Simulation summary

At the HSE06 level, CdO in Pmmn shows a calculated widest gap near the Fermi level of 1.264 eV and a calculated gap between filled and empty levels of 1.264 eV. In experiments on CdO (rocksalt, Fm-3m), the band gap is 0.84 eV (300 K, indirect).
According to HISS, a tellurium-for-iodine substitution in a sheet of LaPtI (1 in 8) has a calculated widest gap near the Fermi level of 0.733 eV, a calculated gap between filled and empty levels of 0.088 eV, a net spin moment of the cell of 1 μB and a largest spin moment on one atom of 0.080 μB.
According to HSE06, a bismuth-for-selenium substitution in Ag2HgGeS2Se2 in Fmm2, no. 42 (1 in 8) has a calculated widest gap near the Fermi level of 0.720 eV and a calculated gap between filled and empty levels of 0.000 eV.
At the DD-r²SCANH level, Cd5ZnS6 in P31m, no. 157 shows a calculated widest gap near the Fermi level of 2.734 eV and a calculated gap between filled and empty levels of 2.734 eV.
At the TASK level, a strontium-for-barium substitution in Ba2NbIrO6 in Fm-3m, no. 225 (1 in 8) shows a calculated widest gap near the Fermi level of 1.781 eV and a calculated gap between filled and empty levels of 1.781 eV.
According to PBEsol, a neutral chlorine self-interstitial in CsPbBiCl6 in P312, no. 149 (27-atom cell) has a calculated widest gap near the Fermi level of 2.881 eV and a calculated gap between filled and empty levels of 0.188 eV.
At the HISS+SOC level, Sr3GeO in Imma, no. 74 shows a calculated widest gap near the Fermi level of 0.752 eV and a calculated gap between filled and empty levels of 0.752 eV.
According to HSE06, a neutral phosphorus self-interstitial in ordered AlP0.75As0.25 in Amm2, no. 38 (32-atom cell) has a calculated widest gap near the Fermi level of 0.511 eV and a calculated gap between filled and empty levels of 0.000 eV.
According to mBJ, Cd substituting for In in MgInAlTe4 in I-4 (1 in 5) has a calculated widest gap near the Fermi level of 1.974 eV and a calculated gap between filled and empty levels of 0.000 eV.
At the HSE06 level, neutral cadmium on the chlorine site in TlCdCrCl6 in P312, no. 149 (27-atom cell) shows a calculated widest gap near the Fermi level of 2.117 eV, a calculated gap between filled and empty levels of 2.117 eV, a net spin moment of the cell of 10 μB and a largest spin moment on one atom of 3.574 μB.
According to HISS, the neutral oxygen interstitial in NaCuS in P63/mmc, no. 194 (24-atom cell) has a calculated widest gap near the Fermi level of 2.177 eV and a calculated gap between filled and empty levels of 2.177 eV.
According to HSEsol, a tungsten-for-copper substitution in delafossite CuAlO2 in R-3m, no. 166 (1 in 16) (remark: doubtful) has a calculated widest gap near the Fermi level of 1.288 eV.
According to HSE06, Ag2GeS3 in Cm has a calculated widest gap near the Fermi level of 1.640 eV and a calculated gap between filled and empty levels of 1.640 eV. Measurements on Ag2GeS3 (Cmc21) find a band gap of 1.98 eV (optical absorption edge).
At the HSE06+D3(BJ) level, a neutral Cl interstitial in Ti2Cl3Br3 in P-62m (24-atom cell) (remark: doubtful) shows a calculated widest gap near the Fermi level of 0.691 eV.
At the HSE06 level, a neutral K vacancy in KMnCl3 in I4/mcm (30-atom cell) shows a calculated widest gap near the Fermi level of 2.993 eV, a calculated gap between filled and empty levels of 0.252 eV, a net spin moment of the cell of 1 μB and a largest spin moment on one atom of 4.484 μB.
At the HSE12s level, a scandium-for-cadmium substitution in chalcopyrite CdSnP2 in I-42d, no. 122 (1 in 8) (remark: doubtful: the moment doesn't fit the electron count, so bands are partly filled on this k-mesh) shows a calculated widest gap near the Fermi level of 1.336 eV, a calculated gap between filled and empty levels of 0.000 eV, a net spin moment of the cell of 0.750 μB and a largest spin moment on one atom of 0.256 μB. In the lab, undoped CdSnP2 (chalcopyrite, I-42d) shows a band gap of 1.17 eV.